{"formula": "hexagonal Fe₃Sn", "case": "spins ferromagnetic", "observed": "Fe3Sn (P63/mmc): ordered moment = 2.27 μB (single crystal, for Fe, 2 K, SQUID saturation magnetisation per Fe)", "xc": "DFT-PBE", "density of states within about 0.2 eV of the Fermi level [states/eV per atom]": 0.635, "spin polarisation near the Fermi level [%]": -2.72, "largest spin moment on one atom [μB]": 2.336}
{"formula": "As₂Ga₃In₃N₄", "sg": "P3m1", "case": "+1.5% uniaxial strain along [0001]", "xc": "PET-MAD-S 1.6 (machine-learned potential)", "volume [Å³ per atom]": 17.0}
{"formula": "intermetallic Tm₂Ni₁₅Ga₂", "sg": "R3̄m", "xc": "DFT-PBE", "formation energy [eV per atom]": -0.27}
{"formula": "Cs2SnAs2", "sg": "Ibam", "xc": "SCAN", "hole mass (harmonic mean over directions) [m_e]": 1.008}
{"formula": "matlockite-type BaFI", "sg": "P4/nmm", "xc": "CHGNet 0.3.0 (machine-learned potential)", "remark": "without LO-TO splitting", "highest zone-center phonon frequency [cm⁻¹]": 212}
{"formula": "BiMg₂Rb₂Sb", "sg": "P4mm", "xc": "PET-OMat-S (machine-learned potential)", "remark": "without LO-TO splitting", "highest zone-center phonon frequency [cm⁻¹]": 239}
{"formula": "TaMoS₄ (tantalum molybdenum sulfide)", "sg": "C2/m", "case": "+1.5% uniaxial strain along [010]", "xc": "optB88-vdW", "remark": "doubtful", "density of states within about 0.4 eV of the Fermi level [states/eV per atom]": 0.423}
{"formula": "S₃SeZn₄", "sg": "P3m1", "case": "+1% uniaxial strain along [11-20]", "xc": "PET-OMat-S (machine-learned potential)", "volume [Å³ per atom]": 21.1}
{"formula": "Ge₃HfN₈SiSn", "sg": "Pm", "xc": "HSE06@PBE", "calculated smallest direct gap [eV]": 2.627}
{"formula": "Al2PAs", "sg": "R3m", "xc": "PET-OMat-S (machine-learned potential)", "volume [Å³ per atom]": 22.2}
{"formula": "intermetallic Fe₃Co₆InAl₂", "sg": "Immm", "case": "-1.2% biaxial strain in the (001) plane", "xc": "DFT-PBEsol", "remark": "doubtful", "energy relative to the unstrained cell [meV/atom]": 4.555}
{"formula": "InGa₂N₃ (indium gallium nitride)", "sg": "R3", "case": "+2.4% biaxial strain in the (0001) plane", "xc": "DFT-PBE", "hole mass (harmonic mean over directions) [m_e]": 0.204, "energy relative to the unstrained cell [meV/atom]": 13.88, "mean in-plane stress, positive in tension [GPa]": 6.926}
{"formula": "Cs₂HfF₆ (cesium hafnium fluoride)", "sg": "P3̄m1", "xc": "GLLB-SC", "mean electron effective mass [electron masses]": 1.20}
{"formula": "C₅Si₄Sn", "sg": "I4̄m2", "case": "-0.75% biaxial strain in the (100) plane", "xc": "DFT (r2SCAN)", "calculated band gap [eV]": 1.41}
{"formula": "NaLaZr₂O₆ (sodium lanthanum zirconium oxide)", "sg": "Cmmm", "xc": "DFT-PBE", "lowest optical phonon at the zone centre (negative if imaginary) [cm⁻¹]": -122.5}
{"formula": "ReS₂Te₂V", "sg": "P6̄m2", "case": "+2% biaxial strain in the (0001) plane", "xc": "DFT (LDA)", "density of states within about 0.2 eV of the Fermi level [states/eV per atom]": 0.629}
{"formula": "GeO₆SnZn₂", "sg": "R3", "xc": "MACE-MPA-0 (machine-learned potential)", "lowest optical phonon at the zone centre (negative if imaginary) [cm⁻¹]": 108.2}
{"formula": "SnMgSiGeN4", "sg": "Cm", "case": "+1% biaxial strain in the (001) plane", "xc": "DFT (r2SCAN)", "energy relative to the unstrained cell [meV/atom]": 1.846, "mean in-plane stress, positive in tension [GPa]": 2.589}
{"formula": "Sc₂GaN₃ (scandium gallium nitride)", "sg": "I4/mmm", "xc": "DFT-PBE", "remark": "without LO-TO splitting", "highest zone-center phonon frequency [cm⁻¹]": 619}
{"formula": "MgZnO₂ (magnesium zinc oxide)", "sg": "P3̄m1", "case": "-2.4% uniaxial strain along [11-20]", "xc": "rigid-ion Morse (force field)", "lowest optical phonon at the zone centre (negative if imaginary) [cm⁻¹]": 89.33}
{"formula": "Mo₃TiN₄ (molybdenum titanium nitride)", "sg": "R3̄m", "xc": "DFT-PBEsol", "formation energy [eV per atom]": -0.74}
{"formula": "CoCuSi₂ (cobalt copper silicide)", "sg": "Pmc2₁", "case": "+2% biaxial strain in the (001) plane, other dimensions held", "xc": "DFT-PBEsol", "mean distance to the nearest neighbour [Å]": 2.296, "shortest distance from Si to its first shell of neighbours [Å]": 2.259, "longest distance from Si to its first shell of neighbours [Å]": 2.674}
{"formula": "Re₂S₃Se", "sg": "Cm", "xc": "DFT (LDA)", "density of states within about 0.2 eV of the Fermi level [states/eV per atom]": 0.276}
{"formula": "S₄Se₂W₃", "case": "2D slab, +3% uniaxial strain along a shortest lattice vector", "xc": "DFT-PBEsol", "energy relative to the unstrained cell [meV/atom]": 10.36, "uniaxial stress, positive in tension [N/m]": 3.703}
{"formula": "KBiF₆ (potassium bismuth fluoride)", "sg": "P4₂/mcm", "case": "at 8 GPa", "xc": "DFT (r2SCAN)", "calculated smallest direct gap [eV]": 3.675}
{"formula": "NbW₃Si₈ (niobium tungsten silicide)", "sg": "Cmmm", "xc": "DFT-PBEsol", "lattice constant a [Å]": 4.549, "lattice constant b [Å]": 7.903, "lattice constant c [Å]": 9.089, "density [g/cm³]": 8.833, "mean distance to the nearest neighbour [Å]": 2.616}
{"formula": "AlAsGa₂P₂", "sg": "Imm2", "xc": "HSE06@PBE", "calculated band gap [eV]": 2.23}
{"formula": "Sr2FeOsO6", "sg": "P4/mmm", "xc": "PET-OMat-S (machine-learned potential)", "elastic constant C44 [GPa]": 75.25}
{"formula": "intermetallic AgCu₂Sn", "sg": "P6̄m2", "xc": "DFT-PBEsol", "volume [Å³ per atom]": 17.4}
{"formula": "beta-MoSi₂", "observed": "MoSi2 (I4/mmm): highest zone-centre phonon = 440 cm⁻¹ (Raman scattering)", "xc": "optB88-vdW", "remark": "without LO-TO splitting", "highest zone-center phonon frequency [cm⁻¹]": 396}
{"formula": "Nb₂S₃Se", "sg": "P3m1", "xc": "rev-vdW-DF2", "formation energy [eV per atom]": -1.12}
{"formula": "AlN (aluminum nitride)", "observed": "band gap = 5.9 eV (hexagonal, 293 K)", "xc": "hybrid DFT (HSE06)", "calculated smallest direct gap [eV]": 5.600}